Sc6MgZnO2 (space group Fm-3m); r2SCAN meta-GGA; mean atomic volume 17.2 A^3/atom
La2Mn4RhB4 (space group Fmmm); MACE-MPA-0 (machine-learned potential); mean atomic volume 13.4 A^3/atom
Ba5Sr3Ca2Zn2 (space group Imm2); PET-OMat-S (machine-learned potential); mean atomic volume 47.9 A^3/atom
ZrSe₂ (zirconium diselenide) (space group Fd-3m, No. 227); PET-OMAD-S (machine-learned potential); mean atomic volume 24.8 A^3/atom
Pd₂S₃ (space group Pmmn, No. 59); rVV10; mean atomic volume 21.9 A^3/atom
ZrW₂O₈ (zirconium tungstate) (space group C2/m, No. 12); PET-OMat-S (machine-learned potential); mean atomic volume 18.4 A^3/atom; vs measured: ZrW2O8 (P213): volume = 17.44 Å³/atom (diffraction)
Ba₂LaAcO₄I₂ (space group Amm2, No. 38); r2SCAN meta-GGA; mean atomic volume 26.7 A^3/atom
Rh₂NiInC (space group P4/mmm, No. 123); r2SCAN meta-GGA; mean atomic volume 12.9 A^3/atom